Calculated properties

HSE06 gives Mn3As2 (P-3m1) a computed E<sub>g</sub> (direct) of 1.55 eV. r2SCAN gives Be<sub>2</sub>YGe<sub>2</sub> (I4/mmm) an average volume per atom of 15.7 Å^3/atom. r2SCAN gives ScSn2TaO6 (R3m) (remark: without LO-TO splitting) a highest-frequency Γ mode without LO–TO splitting of 810 cm⁻¹. r2SCAN+rVV10 gives TiAuGa (P63/mmc) an electric field gradient V<sub>zz</sub> at the Ga site of 9.31 10²¹ V/m², a field-gradient asymmetry (V<sub>xx</sub> − V<sub>yy</sub>)/V<sub>zz</sub> at the Ga nucleus of 0.01, a ⁶⁹Ga nuclear quadrupole resonance frequency of 19.24 MHz and a Ga-69 QCC of 38.48 MHz. r2SCAN predicts that Rb2SrP2O7 (C2/c) has an average volume per atom of 16.2 Å^3/atom. In experiments on Rb2SrP2O7 (C2/c), the volume is 16.19 Å³/atom (diffraction). r2SCAN with spin-orbit coupling predicts that IrLi (P-6m2) has an average spin splitting at the Fermi level (r2SCAN) of 43 meV. r2SCAN gives Zr<sub>2</sub>Li<sub>2</sub>P<sub>3</sub> (R-3m) a computed band gap E<sub>g</sub> of 0.00 eV. r2SCAN+rVV10 predicts that Bi<sub>2</sub>Sb<sub>2</sub>Te<sub>3</sub> (R-3m) has a total magnetic moment per atom of 0.00 μB/atom. HSE06 gives AuAlSe2 (Ibam) a computed E<sub>g</sub> (direct) of 2.22 eV. r2SCAN gives Pt<sub>2</sub>SrSb<sub>2</sub> (P4/nmm) an average volume per atom of 23.4 Å^3/atom. r2SCAN predicts that NiHoB<sub>4</sub> (I4/mmm) (remark: 4f moments left out) has a total magnetic moment per atom of 0.00 μB/atom. HSE06 predicts that CsBrF<sub>2</sub> (P4/mmm) has a computed band gap E<sub>g</sub> of 4.10 eV.